DFT results

With r2SCAN+rVV10, we obtain for Heusler Ru2MnGa (Fm-3m) an a-axis lattice constant of 5.940 angstrom. Experimentally, it has a = 5.992 Å (L21, 298 K).
Calculations on Rb5Li6B11O22 (C2) with r2SCANh yield a calculated E_gap of 5.85 eV.
Calculations on indium niobate (InNbO4) (#13) with B3LYP yield a calculated E_gap of 5.01 eV.
Calculations on manganese(II) iodide (MnI2) (#164) (on the r2SCAN+U+rVV10 structure) with G₀W₀@HSE06 with spin-orbit coupling yield a calculated E_gap of 4.16 eV. In experiments on MnI2 (P-3m1), the band gap is 4.4 eV (film, 1 layer, scanning tunnelling microscopy and spectroscopy).
With r2SCAN+D4, we obtain for hexavanadium tridecaoxide (V6O13) (#12) a compression modulus of 188 GPa.
With PBE0, we obtain for Rb2Cu2TiS4 (#132) a calculated E_gap of 3.33 eV. In experiments on Rb2Cu2TiS4 (P42/mcm), the band gap is 2.19 eV (optical absorption).
With HSE06+D3, we obtain for 1T-palladium ditelluride a ΔHf of -0.43 eV/atom. In experiments on it, the formation enthalpy is -75.75 kJ/mol (298.15 K, solution calorimetry).
Calculations on SrMg3SiN4 (#88) with DFT-r2SCAN yield an a-axis lattice constant of 11.519 angstrom and a c of 13.543 angstrom. Experiment gives it a = 11.495, c = 13.512 Å (293 K, diffraction).